Formula, Space group, System, Theory, Theoretical electronic band gap [eV], experiment
Zr3N2, "R-3m, No. 166", at a pressure of 1.5 GPa, HSE06 hybrid DFT, 0.00, -
TiGeSn2S4Se4, "P1, No. 1", -, HISS, 1.18, -
Bi4Rh4Se3S, "R3, No. 146", -, HISS+SOC, 0.81, -
SiS2, "Ibam, No. 72", -, mBJ, 3.15, -
AlCdSbSe, "R3m, No. 160", -, HSE06 hybrid DFT, 1.23, -
zinc-blende ZnS, F-43m, "-3% uniaxial strain along [001], other dimensions held", HSE06 hybrid DFT, 3.31, "ZnS (sphalerite, F-43m): band gap 3.8 eV (p-type)"
Ga3RuCaLi, "R3m, No. 160", "+1.5% equibiaxial strain in (0001), other strain components zero", HSE06 hybrid DFT, 0.00, -
Sn3Ge4C, "P3m1, No. 156", "[0001] axis strained by +2%, remaining dimensions unchanged", r2SCAN meta-GGA, 0.00, -
ordered Sc0.5Ga0.5N, "P3m1, No. 156", -4.5% [1-100] uniaxial strain, HSE06 hybrid DFT, 3.40, -
La2NCl, "R-3m, No. 166", keeping the La2CCl lattice, HSE03+SOC, 0.00, -
ZrInCsF6, "C2, No. 5", -, SCAN0, 5.76, -
Pd5CdAs, "P4/mmm, No. 123", -, optB86b-vdW, 0.00, -
ordered NiSn1.25Ge0.75, "P-43m, No. 215", +1.6% [001] uniaxial strain, PBEsol+DMFT, 0.00, -
HfSe2, "R-3m, No. 166", -, r²SCAN+rVV10, 0.71, HfSe2 (P-3m1): band gap 1.1 eV
thortveitite-type Co2As2O7, -, at a pressure of 5 GPa, r2SCAN meta-GGA, 1.45, -
Mn2MgO3, "C2/m, No. 12", -, WC, 1.21, -
AuYCa2O6, "Fm-3m, No. 225", -, HSE06 hybrid DFT, 3.77, -
Ag3SbO4, "P-43n, No. 218", -1% [110] uniaxial strain, BEEF-vdW, 0.00, -
BiInNa2I6, "R3, No. 146", -, TASK, 2.50, -
NbWSSe3, P3m1, "+1.6% biaxial strain in the (0001) plane, other dimensions held", HSEsol, 0.00, -
MgRh2Zn, Fm-3m, on the lattice of MgRh2Si, r2SCAN meta-GGA, 0.00, -
LiBeP, P4/nmm, -0.75% uniaxial strain along [001], DFT-LDA, 1.37, -
Zn6SeTe5, "P3m1, No. 156", -, r²SCAN0, 2.59, -
HgMgLi2F6, "R3, No. 146", -, HLE17, 4.42, -
In2AuCa3, "P4/mmm, No. 123", -, HSE06 hybrid DFT, 0.00, -
RbIO3, "R3m, No. 160", keeping the CsIO3 lattice, HSE06 hybrid DFT, 4.43, unstrained RbIO3 (R3m): optical gap 4.0 eV (at an unstated temperature)
ordered Sc0.25Al0.75N, "Pm, No. 6", "+3% equibiaxial strain in (100), other strain components zero", DFT-LDA, 3.20, -
Zn2Cd2SeTe3, "Cm, No. 8", keeping the Mg2Zn2SeTe3 lattice, HSE06 hybrid DFT, 1.56, -
Pt2AuAl, P4/mmm, on the lattice of Pt2CuAl, optB86b-vdW, 0.00, -
BaAl2S4, I422, -, r²SCANh, 4.84, "BaAl2S4 (cubic, Pa-3): band gap 4.1 eV"
Be2SeTe, P-4m2, -, B1WC, 2.68, -
AgCrHf, "P4/nmm, No. 129", -, BLYP, 0.00, -